First-principles data

1. AgAl (P6̄m2): r²SCAN (remark: without LO-TO splitting) highest zone-center phonon frequency 260 cm⁻¹
2. Sn₅SbAs₆ (Cm): rev-vdW-DF2 (remark: doubtful: it includes the strain energy of another functional's geometry) formation energy 0.0 eV per atom
3. Cd₃In (I4/mmm), at 8 gigapascals: RPBE density of states within about 0.2 eV of the Fermi level 0.316 states/eV per atom, mean Fermi velocity 14.54 10⁵ m/s
4. SrCeO₃ (strontium cerate) (P3m1), (0001) plane strained biaxially by -3%: GGA-PBE (remark: doubtful) hole mass (harmonic mean over directions) 3.810 m_e
5. GeSiN₂O (P2₁), +2.25% biaxial (100) strain at constant perpendicular cell length: GGA-PBEsol hole mass (harmonic mean over directions) 4.410 m_e
6. YScTa₂O₈ (P2), (001) plane strained biaxially by +0.5%: SevenNet-0 (machine-learned potential) energy relative to the unstrained cell 0.464 meV/atom, mean in-plane stress, positive in tension 1.178 GPa
7. NaCrSe₂ (R3̄m): GGA-PBEsol net magnetic moment 0.8 μB per atom [experiment: saturation moment per atom 0.75 μB (single crystal, in a saturating field, 2 K, SQUID magnetometry)]
8. ScVAs₂Br₂ (Pm), +0.5% [010] uniaxial strain: PBE+D3(BJ) lattice constant a 6.093 Å, lattice constant b 3.568 Å, lattice constant c 6.305 Å, density 4.913 g/cm³, mean distance to the nearest neighbour 2.507 Å, shortest distance from Sc to its first shell of neighbours 2.670 Å